crystal	space group	case	method	remark	result	lab value
cubic titanium trialuminide	-	-0.5% uniaxial strain along [110]	PET-OMAD-S (machine-learned potential)	without LO-TO splitting	top optical phonon 340 cm⁻¹	-
Ca2CuO3 (dicalcium cuprate)	Immm, No. 71	-3% uniaxial strain along [100]	DFT-r2SCAN	-	calculated band gap 0.0 eV	unstrained Ca2CuO3 (Immm): band gap 1.7 eV (electron spectroscopy)
Al3BN4	P-43m, No. 215	-0.5% biaxial strain in the (110) plane	DFT (LDA)	-	volume 9 Å³ per atom	-
NaGdSe2	R-3m	-0.8% biaxial strain in the (0001) plane	DFT-PBEsol	-	lowest optical phonon at the zone centre (negative if imaginary) 110.1 cm⁻¹	-